Calculated properties

[r2SCAN meta-GGA] CsNaZn2Sb2 (P-3m1): volume = 30.9 Å³/atom
[PET-OMat-S (machine-learned potential)] rhombohedral Ir4Fe (R-3m): volume = 14.1 Å³/atom
[SevenNet-0 (machine-learned potential)] tetragonal CoNiSn4 (P4/mmm): E_f = -0.15 eV per atom
[r2SCAN meta-GGA] hexagonal ScNb2Zn6 (P6/mmm) (remark: doubtful): phonon-limited in-plane resistivity ρ_ab at 300 K = 75.26 uOhm cm, ρ_c (phonon-limited, 300 K) = 52.34 uOhm cm, EPC constant λ = 0.673, electronic MFP λ_e (T = 300 K) = 2.816 nm
[PET-MAD-S 1.6 (machine-learned potential)] monoclinic K2CdSiS3Te (Cm): lowest Γ-point phonon frequency excluding acoustic modes (imaginary reported as negative) = 41.29 cm⁻¹
[DFT (PBEsol)] rhombohedral SrLa2SnO6 (R-3): Debye temperature (elastic) = 368.8 K
[WC] tetragonal AuAg2Zn (I-4m2): E_f = -0.12 eV per atom
[DFT (PBEsol)] monoclinic Zn2Si2AsP3 (C2) (remark: doubtful): ε(0) = 12.9
[optPBE-vdW] hexagonal KLiSe (P-6m2): volume = 26.4 Å³/atom; vs observed: KLiSe (P4/nmm): volume = 24.62 Å³/atom (diffraction)
[DFT-LDA] red ZnP2, +1% biaxial strain in the (001) plane: calculated band gap = 1.32 eV; vs observed: unstrained ZnP2 (P41212): band gap = 2.18 eV (single crystal, 293 K)
[r2SCAN+D3(BJ)] orthorhombic HgSe (Pnma): a-axis lattice constant = 8.407 Å, unit cell dimension b = 4.162 Å, unit-cell parameter c = 6.321 Å, ρ = 8.395 g/cm3, average nearest-neighbor distance = 2.567 Å, average distance from Se to its 3 nearest neighbors = 2.610 Å; vs observed: HgSe (zincblende, F-43m): density = 8.27 g/cm³
[HSE06+D3(BJ)] BaBi2O4 (C2/m), +1.2% biaxial strain in the (100) plane: volume = 18.6 Å³/atom
[r2SCAN meta-GGA] monoclinic Ga4SeS3Te2 (Cm): average distance from Se to its 3 nearest neighbors = 2.450 Å, average distance from S to its 3 nearest neighbors = 2.333 Å
[HSE06 hybrid DFT] monoclinic HgZn3S2Se2 (Pm), +2% uniaxial strain along [100]: calculated band gap = 1.73 eV
[DFT (PBEsol)] hexagonal Ca3SrTa2O9 (P63/m): electron effective mass = 1.65 mₑ
[DFT-LDA] tetragonal HfTiMnNi (P4mm): DOS within ~0.2 eV of E_F = 0.786 states/eV per atom, ⟨v_F⟩ = 3.150 10⁵ m/s
[HSE12s+SOC] tetragonal SrCu2Te2 (I4/mmm), +2.4% uniaxial strain along [100], other dimensions held: calculated band gap = 1.03 eV
[HSE06 hybrid DFT] MgBe5S2Te4 (P3m1), +1.5% uniaxial strain along [0001] (remark: without LO-TO splitting): highest phonon wavenumber at q = 0 (without LO–TO splitting) = 604 cm⁻¹
[BLYP] α-PbO2-type SnO2 (remark: without LO-TO splitting): highest phonon wavenumber at q = 0 (without LO–TO splitting) = 673 cm⁻¹; vs observed: SnO2 (rutile, P42/mnm): highest zone-centre phonon = 779.5 cm⁻¹ (powder, 80 K, Raman spectroscopy)
[r2SCAN meta-GGA] HgCd5S2Te4 (P3m1): electron effective mass = 0.08 mₑ
[WC] tetragonal Ni3In (I4/mmm): DOS within ~0.2 eV of E_F = 1.384 states/eV per atom, ⟨v_F⟩ = 1.841 10⁵ m/s
[PET-OMat-S (machine-learned potential)] tetragonal RbKMgCl4 (I4mm): E_f = -2.09 eV per atom
[PET-OMat-S (machine-learned potential)] tetragonal Li3CuCl4 (I-42m): lowest Γ-point phonon frequency excluding acoustic modes (imaginary reported as negative) = 66.92 cm⁻¹
[revPBE0] rhombohedral CdB2GeO6 (R-3): lowest Γ-point phonon frequency excluding acoustic modes (imaginary reported as negative) = 132.3 cm⁻¹
[PET-MAD-S 1.6 (machine-learned potential)] Sn4SiGe3 (Pmm2), +4.5% shear strain between [001] and [100] (remark: without LO-TO splitting): highest phonon wavenumber at q = 0 (without LO–TO splitting) = 346 cm⁻¹
[CHGNet 0.3.0 (machine-learned potential)] Nb2GaC MAX phase (P63/mmc), +1.6% biaxial strain in the (10-10) plane (remark: without LO-TO splitting): highest phonon wavenumber at q = 0 (without LO–TO splitting) = 371 cm⁻¹
[r2SCAN meta-GGA] monoclinic InGa3NAs3 (Pm), +1% biaxial strain in the (010) plane: longest As–X distance (X = first-shell neighbor) = 2.681 Å, strain perpendicular to the (010) plane = -0.576 %
[DFT (PBEsol)] Mo2IrNiCu2Al2 (P-4m2): E_f = -0.10 eV per atom
[SCAN] hexagonal PtPd5 (P-6m2): DOS within ~0.2 eV of E_F = 2.009 states/eV per atom
[PET-OMat-S (machine-learned potential)] HfTaAsP (P63mc): lowest Γ-point phonon frequency excluding acoustic modes (imaginary reported as negative) = 74.91 cm⁻¹
[r2SCAN+rVV10] tetragonal MnIn (P4/mmm): volume = 18.1 Å³/atom
[vdW-DF3-opt2] PtPd2Cd (P4/mmm): volume = 15.9 Å³/atom